Sr3ZrTi2O9 (space group Cmmm, No. 65), under 6 GPa pressure by B3LYP => theoretical VBM–CBM gap 4.09 eV
CeIr3 (space group R-3m, No. 166) by PET-OMat-S (machine-learned potential) => atomic volume 18.1 Å3/atom [experiment: volume 17.65 Å³/atom (diffraction)]
PtCd3 (space group I4/mmm, No. 139) by HSE06 => atomic volume 18.6 Å3/atom
TiPt2SSe5 (space group P3m1) by rev-vdW-DF2 => formation energy from the elements -0.63 eV atom⁻¹